Calculated properties

SCAN run on monoclinic Cu₂SnS₃, (010) face, 17.1-Å-thick slab (remark: doubtful: it includes the strain energy of another functional's geometry) finished: surface energy = 0.53 J/m2
DFT-r2SCAN run on Rh3Co2Al5 [C2/m], (100) surface, 6.0 Å film finished: density of states within about 0.2 eV of the Fermi level = 0.548 states/eV per atom
PET-MAD-S 1.6 (machine-learned potential) run on Ga2NAs [R3m], (11-20) surface, 3.6 Å film finished: surface energy = 0.29 J/m2
DFT-PBEsol run on TaN, (11-20) film, about 9 Å thick, with Nb for the outermost Ta finished: work function = 4.10 eV
DFT-PBEsol run on HfTiO4 [Pmc21] finished: lattice constant a = 3.849 Å, lattice constant b = 9.296 Å, lattice constant c = 6.130 Å, density = 4.396 g/cm³, mean distance to the nearest neighbour = 1.891 Å, shortest distance between two atoms = 1.788 Å [measured: HfTiO4 (Pbcn): density 7.21 g/cm³]
LAK run on Mg₄Ta₂Se₉ [P-3c1], neutral vacancy on the Mg sublattice (site 1 of 2), supercell of 30 atoms (remark: doubtful: the moment doesn't fit the electron count, so bands are partly filled on this k-mesh) finished: net spin moment of the cell = 1.114 μB, largest spin moment on one atom = 0.104 μB
DFT-r2SCAN run on PdNiGe₂ [Pmn2₁] finished: density of states within about 0.4 eV of the Fermi level = 0.288 states/eV per atom
DFT-PBE run on Pt₂CuAl [Pmmm], neutral vacancy on the Cu sublattice, +1% biaxial strain in the (100) plane ({110} in the parent tetragonal cell), 32-atom supercell finished: mean outward shift of the defect site's first shell of neighbours = -0.034 Å, largest shift of a host atom = 0.057 Å
DFT-PBE run on Ag, thin (10-10)-oriented layer, around 10 angstroms thick, outermost silver swapped out for palladium finished: calculated band gap = 0.00 eV
PET-OMat-S (machine-learned potential) run on LiMgPdHg [F-43m], (110) face, 9.2-Å-thick slab finished: surface energy = 0.76 J/m2
EAM (force field) run on dhcp Al [P6₃/mmc], (0001) face, 4.6-Å-thick slab finished: surface energy = 0.85 J/m2 [measured: Al (Fm-3m): mean surface energy 0.98 J/m²]
PET-MAD-S 1.6+D3(BJ) (machine-learned potential) run on ordered TiNCl₀.₅Br₀.₅ [Pmm2], two-dimensional structure, 1L nanosheet finished: cleavage energy = 0.29 J/m2
PBE+D3(BJ) run on WSTe [P-3m1], neutral vacancy on the Te sublattice, -2.25% biaxial epitaxial strain on (0001) (ordered-phase indexing), 24-atom simulation cell finished: mean outward shift of the defect site's first shell of neighbours = -0.096 Å, largest shift of a host atom = 0.126 Å
DFT-PBEsol run on MnP-type NiSi, (001) face, 11.0-Å-thick slab finished: work function = 4.47 eV [measured: NiSi (Pnma): work function 4.82 eV]
DFT-HSE06 run on In₂AlP₃ [P3m1] finished: calculated widest gap near the Fermi level = 1.880 eV, calculated gap between filled and empty levels = 1.880 eV
vdW-DF2 run on ordered In₀.₅Ga₀.₅Se [Cm] finished: calculated band gap = 0.37 eV
DFT-PBEsol run on SiC [P6₃/mmc] finished: volume = 8.3 Å³/atom [measured: SiC (51-layer polytype, R3m): volume 10.34 Å³/atom (diffraction)]
DFT-PBE run on ordered Ge₁.₅Si₁.₅N₄ [P-6], Sb dopant on a Ge site, 1-in-6 replacement finished: calculated widest gap near the Fermi level = 2.056 eV, calculated gap between filled and empty levels = 0.000 eV
DFT-PBE run on TiSiC₂ [R3m] finished: formation energy = -0.10 eV/atom
DFT-r2SCAN run on Al₃BAs₄ [P3m1], C dopant on an As site (site 4 of 4), 1-in-16 replacement finished: substitution energy = 1.38 eV
DFT-PBEsol run on ordered HgTe₀.₇₅S₀.₂₅ [P-43m] (remark: doubtful) finished: shear modulus (Hill average) = 9.37 GPa, Young's modulus (Hill average) = 26.30 GPa, Poisson's ratio (Hill average) = 0.403, longitudinal speed of sound in a polycrystal = 2.713 km/s, transverse speed of sound in a polycrystal = 1.093 km/s, elastic Debye temperature = 115.8 K
DFT-PBEsol run on Co2NiSi6 [I4/mmm], (100) surface, 7.6 Å film (remark: doubtful: it includes the strain energy of another functional's geometry) finished: surface energy = 1.92 J/m2
DFT-r2SCAN run on In₄N₃P [P-43m] finished: lattice constant a = 5.224 Å
DFT-PBEsol run on MnP [Pnma], (100) surface, 7.7 Å film finished: work function = 4.91 eV